Computed values

We ran HISS on the (110) facet of Au2Ag7Ga2 (C2/m, No. 12) (13.9 Å film) and found that its density of states within about 0.2 eV of the Fermi level is 0.277 states/eV per atom.

When a neutral Al-on-Sb antisite (site 1 of 3) in In2Al3Sb5 (I-4m2) (30-atom cell, from the pure elements) is calculated with BEEF-vdW (remark: doubtful: it includes the strain energy of another functional's geometry), the formation energy is 2.26 eV.

When Ge substituting for V in Ba3V2O8 (R-3m) (1 in 8) is calculated with r²SCAN, the lattice constant a is 5.802 Å, the lattice constant c is 21.32 Å, the mean distance from the doped site to its 4 nearest neighbours is 1.754 Å and the change in volume per atom is 0.347 %.

When substitutional silver on the nickel site (site 3 of 3) in Sc3Ni7B2 (C2/m, No. 12) (1 in 21) is calculated with GGA-PBEsol, the lattice constant a is 8.476 Å, the lattice constant b is 4.900 Å, the lattice constant c is 7.480 Å, the mean distance from the doped site to its 2 nearest neighbours is 2.233 Å and the change in volume per atom is 1.971 %.

We ran r²SCAN on BaAuZn2Si (I4mm, No. 107) and found that its lattice constant a is 4.425 Å, its lattice constant c is 10.93 Å, its density is 7.653 g/cm³, its mean distance to the nearest neighbour is 2.747 Å and its shortest distance between two atoms is 2.574 Å.

When the (111) facet of USn3 (Pm-3m, No. 221) (5.2 Å film) is calculated with r²SCAN (remark: not the ground state; doubtful), the magnetic moment is 0.75 μB per atom.

When Ba3Au3In6SiGe2 (Fmm2, No. 42) is calculated with r²SCAN, the mean distance from Si to its nearest neighbour is 2.464 Å.

When BiSbSSeTe (Pm, No. 6) is calculated with rev-vdW-DF2, the formation energy is -0.30 eV per atom.

When LaYNi2Ge4 (Amm2) is calculated with GGA-PBEsol, the bulk modulus is 108 GPa.

We ran GGA-PBEsol on GeSiC (I41md, No. 109) and found that its density of states within about 0.4 eV of the Fermi level is 0.235 states/eV per atom.

When SrAc2S2H4 (I4/mmm, No. 139) is calculated with PET-MAD-S 1.6+D3(BJ) (machine-learned potential), the shear modulus (Hill average) is 43.10 GPa, the Young's modulus (Hill average) is 104.2 GPa, the elastic constant C11 is 137.0 GPa, the elastic constant C12 is 41.25 GPa, the elastic constant C13 is 29.69 GPa and the elastic constant C33 is 81.67 GPa.

When a neutral germanium monovacancy in Sc4InGeC2 (P-6m2, No. 187) (32-atom cell, from the pure elements) is calculated with PET-OMat-S (machine-learned potential), the formation energy is 1.31 eV.

We ran GGA-PBEsol on the (100) facet of Cs2NiCl5 (I4mm, No. 107) (10.8 Å film) and found that its theoretical band gap is 0.56 eV.

We ran r²SCAN on substitutional chlorine on the germanium site in FeSi-type RuGe (6.25% Cl) and found that its lattice constant a is 4.875 Å, its mean distance from the doped site to its 13 nearest neighbours is 2.882 Å and its change in volume per atom is 1.298 %.

We ran SCAN+rVV10 on the (0001) surface of Au6GeBi2 (P-3m1) (5.8 Å film) and found that its work function is 4.98 eV.

We ran PET-MAD-S 1.6 (machine-learned potential) on the (010) surface of W3B (Cmcm) (4.6 Å film) and found that its surface energy is 3.28 J/m².

We ran AM05 on B3Si (Imma) and found that its theoretical widest gap near the Fermi level is 1.351 eV and its theoretical gap between filled and empty levels is 1.351 eV. In the lab, it shows a band gap of 2.0 eV (diffuse reflectance).

When the (110) facet of AgAl3 (P4/nmm, No. 129) (4.1 Å film) is calculated with r²SCAN, the surface energy is 1.08 J/m².

We ran vdW-DF on the neutral palladium self-interstitial in PdTl2F5 (P4/mmm, No. 123) (32-atom cell) and found that its density of states within about 0.4 eV of the Fermi level is 0.284 states/eV per atom.

When the (001) facet of RbAu2PSe4 (I222, No. 23) (13.1 Å film) is calculated with HSE, the mean distance to the nearest neighbour is 2.455 Å, the distance between the film's outermost nuclei is 12.04 Å and the shortest distance between two atoms is 2.225 Å.

We ran r²SCAN on the (111) facet of Hf2Ru6C (Fm-3m, No. 225) (18.3 Å film) and found that its surface energy is 2.72 J/m².

When a sheet of Bi2Te3-type indium sesquitelluride (3 layers) is calculated with rev-vdW-DF2 (remark: doubtful), the density of states within about 0.2 eV of the Fermi level is 0.371 states/eV per atom.

When substitutional copper on the lead site in plumbic oxide (Pnma, No. 62) (1 in 8) is calculated with r²SCAN, the density of states within about 0.4 eV of the Fermi level is 0.278 states/eV per atom, the spin polarisation near the Fermi level is 4.64 %, the net spin moment of the cell is 1.01 μB and the largest spin moment on one atom is 0.455 μB.

When LaYTe2O2 (Aea2, No. 41) is calculated with SevenNet-0 (machine-learned potential), the transverse speed of sound in a polycrystal is 2.083 km/s and the elastic Debye temperature is 247.1 K.

We ran HSE on a neutral indium monovacancy (site 1 of 5) in In5Ga2P6As (R3m, No. 160) (42-atom cell) (remark: doubtful: the run may have ended in a false, metastable or unconverged electronic or spin state) and found that its theoretical gap between filled and empty levels is 0.000 eV, its net spin moment of the cell is 0.000 μB and its largest spin moment on one atom is 0.175 μB.

We ran optB88-vdW on Hf2TiSiGe (Pmc21, No. 26) and found that its volume is 17.8 Å³ per atom.

When La3TiBi5 (P63/mcm, No. 193) is calculated with r²SCAN, the volume is 30.1 Å³ per atom. In experiments on it, the volume is 29.26 Å³/atom (293 K, diffraction).

We ran GGA-PBEsol on the (010) surface of AgSbTe2 (C2/m) (8.6 Å film) and found that its work function is 4.40 eV.

We ran HSE on substitutional protactinium on the uranium site in YUO4 (I41/amd, No. 141) (1 in 4) (remark: doubtful: the cells may differ in a second way, such as a distortion that only some of them made, so their differences needn't come from the stated change) and found that its substitution energy is -2.12 eV.

When Hg substituting for Al (site 3 of 3) in FeCo6Al5 (C2/m) (1 in 15) is calculated with HSE, the density of states within about 0.4 eV of the Fermi level is 0.379 states/eV per atom, the spin polarisation near the Fermi level is -22.19 %, the net spin moment of the cell is 25.39 μB and the largest spin moment on one atom is 3.266 μB.

We ran HSE on Hg6SSe5 (P1) and found that its theoretical gap between filled and empty levels is 0.000 eV.

We ran rVV10 on a sheet of chromium thiochloride (P3m1, No. 156) (1 layer) and found that its cleavage energy is 0.35 J/m².